According to DFT-r2SCAN, chalcopyrite LiAlTe2 has an energy of formation of -0.86 eV per atom.

According to r²SCAN+rVV10, Mn2O3(OH) in No. 31 has an energy of formation of -1.86 eV per atom.

At the DFT-PBE level, Rh2As in Fm-3m shows an energy of formation of -0.45 eV per atom.

At the DFT-r2SCAN level, CsAuO2 in No. 63 shows an energy of formation of -0.90 eV per atom.

According to r²SCAN+U+rVV10, Tl2FeCl5 in No. 123 has an energy of formation of -1.11 eV per atom.

According to DFT-PBE, RbCuO in I4/mmm has an energy of formation of -0.95 eV per atom.

According to r²SCAN+D4, N2S3Br2 in No. 4 has an energy of formation of 0.31 eV per atom.

At the DFT-r2SCAN level, Li2MnN2 in P-4m2 shows an energy of formation of -0.39 eV per atom.

According to r²SCAN+rVV10, LiBiTe2 in R-3m has an energy of formation of -0.60 eV per atom.

According to DFT-r2SCAN, Ag2FeTeO6 in No. 1 has an energy of formation of -0.91 eV per atom.

At the r²SCAN+rVV10 level, Hf2Ta7C8O2 in No. 166 shows an energy of formation of -1.20 eV per atom.

According to DFT-r2SCAN, Ni8Os6Be15 in No. 225 has an energy of formation of -0.34 eV per atom.

At the DFT-r2SCAN level, MgMn2NiP2 in No. 115 shows an energy of formation of -0.46 eV per atom.

At the r²SCAN+rVV10 level, Ac2TiSeS4 in No. 4 shows an energy of formation of -2.12 eV per atom.

At the DFT-r2SCAN level, ordered Sn0.5Si0.5N in No. 46 shows an energy of formation of -0.54 eV per atom.

At the r²SCAN+U level, La2CuFeO6 in No. 148 shows an energy of formation of -2.60 eV per atom.

According to r²SCAN+rVV10, Ra4S3 in No. 221 has an energy of formation of -1.92 eV per atom.

According to HSEsol, LaAcCu2Te4 in C2/m has an energy of formation of -1.20 eV per atom.

According to DFT-r2SCAN, SmMgSn2 in No. 123 has an energy of formation of -0.55 eV per atom.

According to r²SCAN+rVV10, Cu2Cr2Ti3Se8 in P-3m1 has an energy of formation of -0.91 eV per atom.

When Si3N4 (P63) is measured, the formation enthalpy is -828 kJ/mol (powder, 298.15 K, fluorine combustion calorimetry). According to DFT-PBE, Si3N4 in No. 161 has an energy of formation of -0.91 eV per atom.

According to DFT-r2SCAN, FeCo7 in No. 166 has an energy of formation of 0.02 eV per atom.

Measurements on PuF4 (C2/c) find a formation enthalpy of -414 kcal/mol, or -3.59 eV/atom (298 K). According to DFT-r2SCAN, PuF4 in No. 141 has an energy of formation of -3.80 eV per atom.

According to r²SCAN+rVV10, AgMnF6 in No. 2 has an energy of formation of -2.19 eV per atom.

According to r²SCAN+U, Cr4B6O15 in No. 146 has an energy of formation of -2.52 eV per atom.

According to DFT-r2SCAN, Ga2Al4O9 in C2/m has an energy of formation of -2.89 eV per atom.

At the DFT-r2SCAN level, Li12LaMg16 in I-43m shows an energy of formation of 0.01 eV per atom.

At the r²SCAN+rVV10 level, UVO5 in P2221 shows an energy of formation of -3.04 eV per atom.

According to r²SCAN+U, Na2BaCoV2O8 in No. 147 has an energy of formation of -2.45 eV per atom.

At the DFT-r2SCAN level, AuIn3Bi in No. 160 shows an energy of formation of -0.11 eV per atom.

At the r²SCAN+U level, Li2BaMnV2O8 in No. 147 shows an energy of formation of -2.63 eV per atom.

According to DFT-r2SCAN, Sr2YInTe4 in No. 12 has an energy of formation of -1.56 eV per atom.